First-principles data

Within DSH, strontium zinc oxysulfide (SrZnOS) (space group P6₃mc, hexagonal) is found to have a calculated E_g (direct) of 4.619 eV.
Within HSE06, zinc telluride (ZnTe) (space group P6₄22, hexagonal) (shear strain of +2.25% between the [0001] and [11̄00] directions) is found to have a calculated E_g (direct) of 1.274 eV, a strain energy E_s of 1.245 meV per atom and a shear stress τ of 0.678 GPa. Experimentally, unstrained ZnTe (F-43m) has a band gap of 2.26 eV (bulk).
3R-WS2 (space group R3m) (+0.5% uniaxial strain along [11-20]) was studied in HLE17, where its calculated E_g (direct) equals 1.720 eV. In the lab, unstrained WS2 (3R, R3m) shows a smallest direct gap of 2.06 eV (77 K, A exciton transition energy, exciton binding not added).
Within HISS+SOC, Cd₂Se₃Zn (space group P3m1, trigonal) is found to have a calculated E_g (direct) of 1.836 eV. Measurements on Cd2Se3Zn (alloy, P63mc) find a band gap of 1.99 eV (295 K, photoluminescence).
Within HSE06+D3, FGaS (space group R3m, rhombohedral) (under 4 GPa) is found to have a calculated E_g (direct) of 4.812 eV.
Bi₃O₂S₃ (space group I4/mmm, tetragonal) (+2.4% biaxial strain parallel to (001)) was studied in r2SCAN+D4, where its calculated E_g (direct) equals 0.528 eV.
ordered In₀.₂₅Al₀.₇₅Sb₀.₅As₀.₅ (space group Cm, monoclinic) was studied in HSEsol, where its calculated E_g (direct) equals 0.572 eV.
HgLaMg₂P₃ (space group P6₃/mmc, hexagonal) was studied in CAM-B3LYP, where its calculated E_g (direct) equals 2.936 eV.
Within HSE06, potassium lutetium sulfide (KLuS₂) (space group R3̄m, rhombohedral) is found to have a calculated E_g (direct) of 4.308 eV.
Within TPSSh, La4Se5S (space group P-1) is found to have a calculated E_g (direct) of 2.459 eV.
In4Ga3P2As5 (space group R3m) was studied in HSE06, where its calculated E_g (direct) equals 0.471 eV.
Within HSE12, monoclinic arsenic triselenide ((010) biaxial strain, ε_∥ = +2.25%, ε_⊥ = 0) is found to have a calculated E_g (direct) of 2.544 eV. Measurements on unstrained As2Se3 (phase not stated) find a smallest direct gap of 2.0 eV (single crystal, 300 K, optical absorption).
Within rSCAN, HNTi (space group F4̄3m, cubic) is found to have a calculated E_g (direct) of 0.789 eV.
magnesium orthosilicate (Mg₂SiO₄) (space group I4̄2d, tetragonal) was studied in B1WC, where its calculated E_g (direct) equals 6.074 eV. Measurements on Mg2SiO4 (forsterite, Pnma) find a band gap of 8.7 eV (300 K, normal-incidence specular reflectance).
Within HSE06, CsLaS₂ (space group R3̄m, rhombohedral) is found to have a calculated E_g (direct) of 3.577 eV.
calcium magnesium oxide (CaMgO₂) (space group Pmmn, orthorhombic) was studied in PBEsol, where its calculated E_g (direct) equals 4.290 eV.
Within HSE06, BaCdOSe (space group P63mc) (+0.75% biaxial strain in the (0001) plane) is found to have a calculated E_g (direct) of 2.602 eV.
Y4Al3N7 (space group R3m) was studied in HISS, where its calculated E_g (direct) equals 2.502 eV and its harmonic mean of the directional hole effective masses equals 0.500 m₀.
Ag3ScIn2Te6 (space group C2) was studied in HSE06, where its calculated E_g (direct) equals 1.299 eV and its harmonic mean of the directional hole effective masses equals 0.441 m₀.
silver selenide (Ag₂Se) (space group Cmcm, orthorhombic) was studied in HSEsol, where its calculated E_g (direct) equals 1.342 eV. In experiments on Ag2Se (P212121), the band gap is 0.07 eV (approximate).
Pb₃Se₂Sn₃Te₄ (space group C2/m, monoclinic) (-1.5% biaxial strain parallel to (010)) was studied in r2SCAN0, where its calculated E_g (direct) equals 1.022 eV.
ordered Sc₀.₂₅In₀.₂₅Al₀.₅N (space group P4̄m2, tetragonal) (-1.2% biaxial strain parallel to (100)) was studied in r²SCAN, where its calculated E_g (direct) equals 2.497 eV.
Within PBEsol, BaMgTe2 (space group R-3m) is found to have a calculated E_g (direct) of 1.744 eV.
Within HSE06, BaMg₃Se₄ (space group P6₃/mmc, hexagonal) is found to have a calculated E_g (direct) of 2.516 eV.